Crystal & Symmetry & System & Method & Remark & Result & expt. \\
\hline
monoclinic Bi2EuLi3S6 & C2/m & - & MACE-MPA-0 (machine-learned potential) & - & E_form -1.0 eV atom⁻¹ & - \\
CsHSe & P21/m & - & SG4 & - & min. optical phonon freq. at Γ (imag. as negative) 17.52 cm-1 & - \\
tetragonal AgGaSe4Sn & I-4 & - & r2SCAN & - & average volume per atom 27 Å³ per atom & - \\
monoclinic Ag5AsBa2SSe5 & Cm & - & r²SCAN+rVV10 & - & effective mass of electrons 0.51 m_0 & - \\
orthorhombic MoN2Ta & Pmma & - & PBEsol & - & average volume per atom 10 Å³ per atom & - \\
orthorhombic Ag7Cu & Fmmm & - & PBEsol & - & bulk modulus 123 GPa & - \\
trigonal MgO6TeTi & P312 & - & PBEsol & - & E_form -2.1 eV atom⁻¹ & - \\
Sr2BaAl & P4mm & on the lattice of Sr2CaAl & r²SCAN-L & - & electronic DOS in a window of about ±0.2 eV centered on the Fermi energy 0.857 states/eV per atom; average Fermi velocity 2.687 10⁵ m/s & - \\
Au2In3Sn & P-4m2 & - & PET-OMat-S (machine-learned potential) & - & elastic stiffness constant C44 16.20 GPa; ν (Hill average) 0.349; vL (polycrystal) 2.641 km/s; polycrystalline shear wave velocity 1.272 km/s; Debye temperature from elastic constants 145.3 K & - \\
BaPbTe2 & R-3m & - & PBEsol & - & effective mass of electrons 0.20 m_0 & - \\
MgBi2HfO6 & R3 & +3% shear strain between [11-20] and [0001] & HSE06 & - & calculated smallest direct gap 4.461 eV; total energy per atom referenced to zero strain 1.162 meV/atom; τ 0.869 GPa & - \\
rhombohedral ordered Mg0.5Cd0.5S & R3m & under biaxial strain of -1.5% in the (0001) plane & LDA & - & calculated smallest direct gap 1.809 eV & - \\
tetragonal BeSe & P4/nmm & uniaxially strained by +0.5% along [100] & HSE06+D3 & without LO-TO splitting & maximum zone-center phonon frequency (no LO-TO splitting) 631 cm-1 & BeSe (F-43m): highest zone-centre phonon = 501 cm⁻¹ (film, Raman scattering) \\
V3Ag & Cmmm & - & MS-B86bl & - & average volume per atom 14 Å³ per atom & - \\
hexagonal FrLuO2 & P63/mmc & - & r2SCAN & - & average volume per atom 18 Å³ per atom & - \\
AgAlTe2 & I-42d & +0.8% uniaxial strain along [110] & r2SCAN & - & total energy per atom referenced to zero strain 0.287 meV/atom; σ (uniaxial, tension positive) 0.374 GPa & - \\
hexagonal N3NbTa2 & P-62c & - & PBEsol & - & vL (polycrystal) 6.855 km/s; polycrystalline shear wave velocity 3.958 km/s; Debye temperature from elastic constants 584.2 K & - \\
GaVO4 & F-43m & - & RPA@r²SCAN & - & E_form -2.1 eV atom⁻¹ & - \\
hexagonal AuF3 & P6322 & - & WC & - & average volume per atom 15 Å³ per atom & - \\
monoclinic F8Pb2Ti & C2/m & same cell size and shape as Sn2TiF8 & rVV10 & - & min. optical phonon freq. at Γ (imag. as negative) 49.52 cm-1 & - \\
monoclinic InPdSr & C2/m & - & r²SCAN+SOC & - & E_form -0.7 eV atom⁻¹ & - \\
orthorhombic NWZr & Imma & same cell size and shape as TiWN & r2SCAN & - & ⟨dNN⟩ 2.114 Å; Zr-site bond length averaged over the 3 nearest neighbours 2.128 Å & - \\
monoclinic ordered In0.75Al0.25P0.5Sb0.5 & Pm & - & MACE-MPA-0 (machine-learned potential) & - & shear modulus (VRH average) 23.61 GPa; Young's modulus (Voigt–Reuss–Hill average) 62.12 GPa; ν (Hill average) 0.316; empirically estimated Vickers hardness 3.564 GPa; vL (polycrystal) 4.245 km/s; polycrystalline shear wave velocity 2.203 km/s & - \\
tetragonal CdPb2SSe2 & I4mm & - & HSE06 & - & E_form -0.6 eV atom⁻¹ & - \\